Within MACE-MPA-0 (machine-learned potential), monoclinic ordered ZnGa₀.₅Al₀.₅ (space group C2/m, #12) (remark: doubtful: it relaxed to a cell whose proportions differ from the given one's by over 8%) is found to have a mean atomic volume of 16 Å³ per atom. InGaSe3 (space group R3m) was studied in SevenNet-l3i5+D3(BJ) (machine-learned potential), where its bulk modulus equals 34 GPa. CoSiGe (space group P4/mbm) (1 + 1 superlattice) was studied in SevenNet-l3i5 (machine-learned potential), where its heat of formation equals -0.2 eV per atom. monoclinic CaCuAuSn₂ intermetallic (space group P2/m, #10) (1:1 superlattice) was studied in optB88-vdW, where its theoretical band gap E_g equals 0.0 eV. Ti4GaCuZn6 (space group P2/c) (2 + 2 superlattice) was studied in DFT-r2SCAN, where its mean atomic volume equals 15 Å³ per atom. rhombohedral Ta₃W₃Au₂ intermetallic (space group R32, #155) (1:1 superlattice) was studied in DFT-HSE06, where its heat of formation equals 0.2 eV per atom. Within PBEsol+DMFT, Ta4V2FeRu (space group P4/mmm) (1 + 1 superlattice) is found to have a largest screened d-shell local moment in the paramagnetic phase of 0.342 Bohr magnetons, an instantaneous d-shell moment (maximum over sites) of 1.820 Bohr magnetons and a quasiparticle mass enhancement factor m*/m_b of 1.307. In experiments on MgO (Fm-3m), the shear modulus is 129 GPa (isotropic-solid value). In experiments on MgO (NaCl type, Fm-3m), the Young's modulus is 310 GPa (polycrystal). Within PET-OMat-S+D3(BJ) (machine-learned potential), wurtzite magnesium oxide (space group P6₃mc, #186) is found to have a Hill shear modulus of 42.00 GPa, a Young's modulus (Voigt–Reuss–Hill average) of 112.2 GPa, an elastic stiffness coefficient c11 of 190.1 GPa, an elastic stiffness coefficient c12 of 102.1 GPa, an elastic stiffness coefficient c13 of 96.52 GPa and an elastic stiffness coefficient c33 of 110.6 GPa. cubic WCo₄Pt intermetallic (space group F4̄3m, #216) was studied in r2SCAN+rVV10, where its magnetic moment equals 1.0 Bohr magnetons per atom. Within PET-OMat-S (machine-learned potential), Nb4C3 (space group R-3m) is found to have a heat of formation of -0.6 eV per atom. Within DFT-r2SCAN, Er2BiSe (space group R-3m) (remark: doubtful: the cells may be in different spin or electronic states, so their differences needn't come from the stated change) is found to have a heat of formation of -1.7 eV per atom. Within DFT-r2SCAN, orthorhombic ordered Sr₀.₅Ca₀.₅Ir (space group Pmc2₁, #26) is found to have a mean atomic volume of 26 Å³ per atom. rhombohedral ordered Al₀.₅Ga₀.₅N (space group R3m, #160) (1:1 superlattice) was studied in DFT-PBEsol, where its Hill shear modulus equals 112.0 GPa, its Young's modulus (Voigt–Reuss–Hill average) equals 282.0 GPa, its VRH Poisson's ratio equals 0.259, its estimated Vickers hardness (empirical correlation) equals 16.91 GPa, its longitudinal wave speed c_L in a polycrystal equals 8.526 km s⁻¹ and its isotropic aggregate V_S equals 4.860 km s⁻¹. Within SevenNet-0 (machine-learned potential), cubic perovskite potassium cadmium fluoride is found to have a heat of formation of -2.4 eV per atom. Within DFT-r2SCAN, hexagonal Bi₂GeHf₃Zr₃ (space group P6̄, #174) (1:1 superlattice) is found to have a density of 10.66 g/cm^3, a mean NN distance of 2.844 angstrom, a length of lattice vector a of 7.877 angstrom, a unit cell dimension c of 3.768 angstrom, a mean nearest-neighbour (NN) distance of zirconium for a coordination number of 8 of 3.023 angstrom and a mean nearest-neighbour (NN) distance of hafnium for a coordination number of 8 of 3.102 angstrom. As measured, Pd (Fm-3m) has a volume of 14.75 Å³/atom (diffraction). cubic Pd (palladium) (space group Im3̄m, #229) was studied in TPSS, where its mean atomic volume equals 15 Å³ per atom.